Simulation summary

crystal, symmetry, system, measured, method, remark, result
RuBO3, R-3c, temperature: 300, -, Boltzmann equation in r2SCAN, without scattering by spins, mean lattice thermal conductivity in r2SCAN at 300 K 49.4 W/(m K); lattice thermal conductivity in its worst direction at 300 K by the Boltzmann equation in r2SCAN 46.50 W/(m K); ratio of the best direction's lattice thermal conductivity to the worst's at 300 K by the Boltzmann equation in r2SCAN 1.09
tetragonal Zn₂AlTaN₄, "I4̄2m, No. 121", temperature: 300, -, Boltzmann equation in r2SCAN, -, "mean lattice thermal conductivity in r2SCAN at 300 K 45.6 W/(m K); lattice thermal conductivity in its worst direction at 300 K by the Boltzmann equation in r2SCAN 42.77 W/(m K); ratio of the best direction's lattice thermal conductivity to the worst's at 300 K by the Boltzmann equation in r2SCAN 1.10; mean width of the phonons, as a share of their frequency, at 300 K by the Boltzmann equation in r2SCAN 0.81 %; share of the lattice thermal conductivity that is tunnelling between modes at 300 K by the Boltzmann equation in r2SCAN 0.29 %"
4H-aluminum nitride, -, temperature: 300, "AlN (2H, P63mc): thermal conductivity = 2.85 W/(cm K)", Boltzmann equation in r2SCAN, -, "mean lattice thermal conductivity in r2SCAN at 300 K 240.0 W/(m K); lattice thermal conductivity in its worst direction at 300 K by the Boltzmann equation in r2SCAN 207.27 W/(m K); ratio of the best direction's lattice thermal conductivity to the worst's at 300 K by the Boltzmann equation in r2SCAN 1.24; mean width of the phonons, as a share of their frequency, at 300 K by the Boltzmann equation in r2SCAN 0.20 %; share of the lattice thermal conductivity that is tunnelling between modes at 300 K by the Boltzmann equation in r2SCAN 0.00 %"
zincblende beryllium oxide, -, temperature: 300, "BeO (P63mc): thermal conductivity = 270 W/(m K) (ceramic, 298 to 573 K)", Boltzmann equation in r2SCAN, -, "mean lattice thermal conductivity in r2SCAN at 300 K 459.0 W/(m K); lattice thermal conductivity in its worst direction at 300 K by the Boltzmann equation in r2SCAN 459.08 W/(m K); ratio of the best direction's lattice thermal conductivity to the worst's at 300 K by the Boltzmann equation in r2SCAN 1.00; mean width of the phonons, as a share of their frequency, at 300 K by the Boltzmann equation in r2SCAN 0.16 %; share of the lattice thermal conductivity that is tunnelling between modes at 300 K by the Boltzmann equation in r2SCAN 0.24 %"
tetragonal ordered BeSe₀.₂S₀.₈, "I4̄m2, No. 119", temperature: 300, -, Boltzmann equation in r2SCAN, -, "mean lattice thermal conductivity in r2SCAN at 300 K 72.2 W/(m K); lattice thermal conductivity in its worst direction at 300 K by the Boltzmann equation in r2SCAN 39.43 W/(m K); ratio of the best direction's lattice thermal conductivity to the worst's at 300 K by the Boltzmann equation in r2SCAN 2.25; mean width of the phonons, as a share of their frequency, at 300 K by the Boltzmann equation in r2SCAN 0.31 %; share of the lattice thermal conductivity that is tunnelling between modes at 300 K by the Boltzmann equation in r2SCAN 0.26 %"
orthorhombic PbHfO₃ (lead hafnate), "Pbam, No. 55", temperature: 300, -, Boltzmann equation in r2SCAN, -, "mean lattice thermal conductivity in r2SCAN at 300 K 1.17 W/(m K); lattice thermal conductivity in its worst direction at 300 K by the Boltzmann equation in r2SCAN 1.10 W/(m K); ratio of the best direction's lattice thermal conductivity to the worst's at 300 K by the Boltzmann equation in r2SCAN 1.16; mean width of the phonons, as a share of their frequency, in r2SCAN at 300 K 7.8 %; share of the lattice thermal conductivity that is tunnelling between modes at 300 K by the Boltzmann equation in r2SCAN 57.24 %"
tetragonal ordered In₀.₂₅Ga₀.₇₅N, "P4̄m2, No. 115", temperature: 300, "In0.25Ga0.75N (alloy, P63mc): thermal conductivity = 2.8 W/(m K) (film, 608 nm, 295 K, time-domain thermoreflectance)", Boltzmann equation in r2SCAN, -, "mean lattice thermal conductivity in r2SCAN at 300 K 92.2 W/(m K); lattice thermal conductivity in its worst direction at 300 K by the Boltzmann equation in r2SCAN 65.08 W/(m K); ratio of the best direction's lattice thermal conductivity to the worst's at 300 K by the Boltzmann equation in r2SCAN 1.63; mean width of the phonons, as a share of their frequency, at 300 K by the Boltzmann equation in r2SCAN 0.20 %; share of the lattice thermal conductivity that is tunnelling between modes at 300 K by the Boltzmann equation in r2SCAN 0.00 %"
cubic aluminum arsenide, -, temperature: 300, "thermal conductivity = 84 W/(m K) (sphalerite, 300 K)", Boltzmann equation in r2SCAN, -, "mean lattice thermal conductivity in r2SCAN at 300 K 102.1 W/(m K); lattice thermal conductivity in its worst direction at 300 K by the Boltzmann equation in r2SCAN 102.14 W/(m K); ratio of the best direction's lattice thermal conductivity to the worst's at 300 K by the Boltzmann equation in r2SCAN 1.00; mean width of the phonons, as a share of their frequency, at 300 K by the Boltzmann equation in r2SCAN 0.28 %; share of the lattice thermal conductivity that is tunnelling between modes at 300 K by the Boltzmann equation in r2SCAN 0.32 %"
cubic CaSc₂O₄ (calcium scandate), "Fd3̄m, No. 227", temperature: 300, -, Boltzmann equation in r2SCAN, -, "mean lattice thermal conductivity in r2SCAN at 300 K 13.6 W/(m K); lattice thermal conductivity in its worst direction at 300 K by the Boltzmann equation in r2SCAN 13.59 W/(m K); ratio of the best direction's lattice thermal conductivity to the worst's at 300 K by the Boltzmann equation in r2SCAN 1.00; mean width of the phonons, as a share of their frequency, at 300 K by the Boltzmann equation in r2SCAN 1.71 %; share of the lattice thermal conductivity that is tunnelling between modes at 300 K by the Boltzmann equation in r2SCAN 5.65 %"
tetragonal TcAlGe, "P4/mmm, No. 123", temperature: 300, -, Boltzmann equation in r2SCAN, "without scattering by electrons; metallic, and in good metals electrons carry most of the heat; the lattice part leaves out scattering by electrons, so may be too high", mean lattice thermal conductivity in r2SCAN at 300 K 12.8 W/(m K); lattice thermal conductivity in its worst direction at 300 K by the Boltzmann equation in r2SCAN 9.41 W/(m K); ratio of the best direction's lattice thermal conductivity to the worst's at 300 K by the Boltzmann equation in r2SCAN 1.54
orthorhombic zinc germanium nitride, "Pna2₁, No. 33", temperature: 300, -, Boltzmann equation in r2SCAN, -, "mean lattice thermal conductivity in r2SCAN at 300 K 63.0 W/(m K); lattice thermal conductivity in its worst direction at 300 K by the Boltzmann equation in r2SCAN 60.92 W/(m K); ratio of the best direction's lattice thermal conductivity to the worst's at 300 K by the Boltzmann equation in r2SCAN 1.07; mean width of the phonons, as a share of their frequency, at 300 K by the Boltzmann equation in r2SCAN 0.72 %; share of the lattice thermal conductivity that is tunnelling between modes at 300 K by the Boltzmann equation in r2SCAN 0.33 %"
trigonal CdSnIrO₆, "P312, No. 149", temperature: 300, -, Boltzmann equation in r2SCAN, without scattering by spins, mean lattice thermal conductivity in r2SCAN at 300 K 6.4 W/(m K); lattice thermal conductivity in its worst direction at 300 K by the Boltzmann equation in r2SCAN 4.25 W/(m K); ratio of the best direction's lattice thermal conductivity to the worst's at 300 K by the Boltzmann equation in r2SCAN 1.75
rhombohedral Co₂Sn₃Se₃, "R3̄, No. 148", temperature: 300, -, Boltzmann equation in r2SCAN, -, "mean lattice thermal conductivity in r2SCAN at 300 K 5.56 W/(m K); lattice thermal conductivity in its worst direction at 300 K by the Boltzmann equation in r2SCAN 5.29 W/(m K); ratio of the best direction's lattice thermal conductivity to the worst's at 300 K by the Boltzmann equation in r2SCAN 1.15; mean width of the phonons, as a share of their frequency, in r2SCAN at 300 K 0.6 %; share of the lattice thermal conductivity that is tunnelling between modes at 300 K by the Boltzmann equation in r2SCAN 3.95 %"
orthorhombic MgBe₂O₃, "Cmc2₁, No. 36", temperature: 300, -, Boltzmann equation in r2SCAN, -, "mean lattice thermal conductivity in r2SCAN at 300 K 33.1 W/(m K); lattice thermal conductivity in its worst direction at 300 K by the Boltzmann equation in r2SCAN 27.32 W/(m K); ratio of the best direction's lattice thermal conductivity to the worst's at 300 K by the Boltzmann equation in r2SCAN 1.44; mean width of the phonons, as a share of their frequency, at 300 K by the Boltzmann equation in r2SCAN 0.80 %; share of the lattice thermal conductivity that is tunnelling between modes at 300 K by the Boltzmann equation in r2SCAN 1.38 %"
trigonal Mg₃Zn₃Mn₂Mo₇ON₁₄, "P3m1, No. 156", -, -, Boltzmann equation in r2SCAN, without scattering by spins, mean lattice thermal conductivity in r2SCAN at 300 K 17.7 W/(m K)
rhombohedral Cs₂Rb₆AuIn₁₁, "R3̄c, No. 167", temperature: 300, -, Boltzmann equation in r2SCAN, -, "mean lattice thermal conductivity in r2SCAN at 300 K 0.26 W/(m K); lattice thermal conductivity in its worst direction at 300 K by the Boltzmann equation in r2SCAN 0.25 W/(m K); ratio of the best direction's lattice thermal conductivity to the worst's at 300 K by the Boltzmann equation in r2SCAN 1.02; mean width of the phonons, as a share of their frequency, at 300 K by the Boltzmann equation in r2SCAN 5.15 %; share of the lattice thermal conductivity that is tunnelling between modes at 300 K by the Boltzmann equation in r2SCAN 30.24 %"